First-principles data

crystal, symmetry, experimental value, theory, volume [Å³/atom]
Y6MnBi2, P-62m, -, r2SCAN, 29.2
orthorhombic ZrCoP, "Pnma, no. 62", -, r2SCAN+rVV10, 13.7
CoBe, Pm-3m, volume 8.85 Å³/atom (diffraction), r2SCAN, 8.5
BaAu4Ga4, I4/m, -, r2SCAN, 21.5